ordered Ga0.875Al0.125N (P3m1), (0001) in-plane biaxial strain of -1%
functional: GLLB-SC
calculated bandgap: 3.51 eV

Ti (titanium) (Fm-3m)
functional: GGA-PBEsol
C44: 59.84 GPa
isotropic Poisson ratio (VRH): 0.355
isotropic aggregate V_P: 5.908 km s⁻¹
transverse sound velocity v_t of the polycrystalline aggregate: 2.801 km s⁻¹
Debye temperature Θ_D from the average sound velocity: 367.5 K
measured: Ti (P63/mmc): longitudinal speed of sound = 6.33 km/s (polycrystal, 293 K), transverse speed of sound = 3182 m/s, or 3.182 km/s (293 K); Ti (phase not stated): Poisson's ratio = 0.306 (120 K), Debye temperature = 420 K (calorimetric, from low-temperature heat capacity)

TaPtS4 (P2/m), at 1 GPa
functional: PBE+D3(BJ)
unit-cell edge length a: 5.387 Å
cell parameter along the b axis: 3.487 Å
c-axis length: 5.955 Å
density ρ: 7.488 g/cm^3
nearest-neighbor distance averaged over all atoms: 2.425 Å
shortest Ta nearest-neighbour distance: 2.430 Å

Cd2STe (P4/mmm)
functional: PBEsol+U
DOS near E_F (about ±0.2 eV): 0.222 states/eV per atom
Fermi velocity averaged over the Fermi surface: 5.493 10⁵ m/s

SnOS (P2_13), [110] axis strained uniaxially by +1%
functional: GGA-PBE
cell volume per atom: 16.3 Å³ per atom

ordered Si0.5Ge0.5 (Cm), (001) in-plane biaxial strain of +3%
functional: GFN1-xTB (tight binding)
strain energy: 18.71 meV/atom
average in-plane stress (tensile positive): 4.091 GPa

WSSe (P-6m2)
functional: HSE06@PBE
remark: doubtful: the step to a band edge, which was taken from another method's bands, may not hold here
calculated bandgap: 1.30 eV
measured: WSSe (P3m1): optical gap = 1.89 eV (film, 1 layer, 4 K, reflectance contrast and photoluminescence)

Ca3In2 (P4/mbm)
functional: GGA-PBE
cell volume per atom: 32.1 Å³ per atom